Simulation summary

PBEsol run on Pb5S3Se2 (R-3m), (11-20) surface, 8.5 Å film finished: mean nearest-neighbour distance = 2.765 Å, geometric slab thickness excluding atomic radii = 6.373 Å, minimum nearest-neighbour distance = 2.722 Å
PBEsol run on Co2PBr (P-6m2, no. 187), (11-20) face, 6.4 Å thick layer finished: WF = 5.0 eV
HSE06@PBE run on perovskite MgGeO3 (Pnma, no. 62), (001) face, 9.9 Å thick layer finished: EA = 4.5 eV
r²SCAN run on ordered Sn0.5Ge0.3Si0.2 (Cm, no. 8), antimony substitutional on tin (SbSn) (next to 4 Sn), substituted fraction x = 1/15 (remark: doubtful) finished: electronic density of states near the Fermi level (within about 0.4 eV) = 0.144 states/eV per atom
PBE run on AlAg (P4/mmm, no. 123), neutral silver vacancy (VAg) (next to 8 Ag and 4 Al), in the silver-rich limit, using a cell of 24 atoms (remark: doubtful) finished: E_f = 0.7 eV
PBE0 run on In3GaSe3S (P3m1, no. 156), phosphorus substitutional on selenium (PSe) (site 2 of 3), substituted fraction x = 1/12 finished: calculated widest band gap in the vicinity of the Fermi level = 0.626 eV, calculated occupied-unoccupied gap = 0.000 eV
PBE+D3(BJ) run on WMoS2Se2 (Pm, no. 6), ultrathin sheet, 2 ML finished: ionization potential (IP) = 5.1 eV
PBE run on HfTi2Si3C6 (Cm, no. 8) finished: highest zone-center phonon frequency of the computed cell = 746.0 1/cm, ΔE_mix vs. R3m HfSiC2 and R3m TiSiC2 = -3.957 meV atom⁻¹
PBEsol run on Ru2Ir5Co5 (P3m1, no. 156) finished: spin polarization P close to the Fermi level = -1.60 %, largest single-site spin moment (m_max) = 1.604 μ_B
PBE run on N-phase NaNbO3, (11-20) face, 11.0 Å thick layer (remark: doubtful: it includes the strain energy of another functional's geometry) finished: surface formation energy = 0.8 J m-2
PBEsol run on SnSiC2 (P-4m2), neutral Sn vacancy, 32-atom cell, from the pure elements finished: E_f = 5.3 eV
PBE+D3(BJ) run on ordered Ga0.8Al0.2P (I-4m2, no. 119) (remark: doubtful) finished: electron band mass = 0.34 m₀
SevenNet-0 (machine-learned potential) run on MgCdZn4O6 (P3m1) (remark: doubtful: the cell and its end members may not have kept one structure) finished: ΔE_mix vs. P3m1 MgZn2O3 and P3m1 CdZn2O3 = 4.766 meV atom⁻¹
PBE run on HfZr2N3 (C2/m) finished: formation energy per atom = -1.8 eV/atom
HSE06 run on HfZrSSe3 (P3m1, no. 156), arsenic substitutional on selenium (AsSe) (site 1 of 3), substituted fraction x = 1/12 finished: calculated occupied-unoccupied gap = 0.000 eV
PBE run on rutile HfO2 (P42/mnm, no. 136), (001) face, 8.0 Å thick layer finished: ionization potential (IP) = 5.2 eV
PBE run on Fe3Co2, (0001)-oriented film, parent-cubic {111} orientation, thickness of about 8 Å, with replacement of the outermost cobalt by palladium finished: net magnetization = 2.1 μB per atom
PBEsol run on Cd2HgSTe2 (Imm2), (010) surface, 6.7 Å film finished: ionization potential (IP) = 5.2 eV
HSE06@PBE run on CdZnS2 (P-4m2), neutral Zn-on-Cd antisite, 32-atom cell finished: calculated widest band gap in the vicinity of the Fermi level = 2.449 eV, calculated occupied-unoccupied gap = 2.449 eV
PBEsol run on LaYRu6B4 (P6/mmm, no. 191) (remark: doubtful: it includes the strain energy of another functional's geometry) finished: formation energy per atom = -0.4 eV/atom
PBEsol run on Al2Cu, (110)-oriented film, ~12 Å thick, outermost Al replaced by In finished: WF = 4.3 eV
PBEsol run on H2Cd2O2BrCl (P3m1, no. 156), sulfur substitutional on bromine (SBr), with 11.1% sulfur finished: lattice parameter a = 3.681 Å, c-axis lattice parameter = 10.46 Å, average distance from the impurity site to the 6 nearest atoms = 2.723 Å, change in average atomic volume = -0.266 %
LDA run on C54 TiGe2 (Fddd), Hf substituting for Ti, 25% Hf finished: electronic density of states near the Fermi level (within about 0.4 eV) = 0.353 states/eV per atom
PET-MAD-S 1.6 (machine-learned potential) run on InAlPAs (Pm, no. 6), lead substitutional on indium (PbIn) (site 2 of 3), substituted fraction x = 1/6 finished: substitutional energy = 1.3 eV
PBEsol run on cubic SrTiO3 (Pm-3m), Ba substituting for Sr, 1 in 8 (remark: doubtful: the cell's symmetry or starting geometry may have kept it from a lower structure) finished: substitutional energy = 0.3 eV
vdW-DF-cx run on TiNb2N3 (Cmcm, no. 63), hafnium substitutional on niobium (HfNb) (site 1 of 2), with 25% hafnium finished: electronic density of states near the Fermi level (within about 0.4 eV) = 0.414 states/eV per atom
PBE run on Zr2VRe3 (P63/mmc) finished: formation energy per atom = -0.4 eV/atom
PET-MAD-S 1.6 (machine-learned potential) run on Ta2NbN3 (P-62m), (10-10) surface, 18.0 Å film finished: surface formation energy = 3.3 J m-2
PET-OMAD-S (machine-learned potential) run on Ti5Si3C (P63/mcm, no. 193), vanadium substitutional on titanium (8-fold site), substituted fraction x = 1/20 finished: substitutional energy = 0.1 eV
HSE03 run on β-K2SO4-type Ba2SiO4 finished: calculated widest band gap in the vicinity of the Fermi level = 6.210 eV, calculated occupied-unoccupied gap = 6.210 eV
r²SCAN run on cristobalite-type BAsO4 (I-4, no. 82) finished: mean atomic volume = 11 A^3/atom; vs measured: volume 11.26 Å³/atom (diffraction)
PW91 run on NiAl (P213, no. 198), (001) face, 4.6 Å thick layer finished: WF = 4.5 eV; vs measured: NiAl (CsCl structure (B2), Pm-3m): work function 4.81 eV ((110) face, photoemission low-energy cutoff)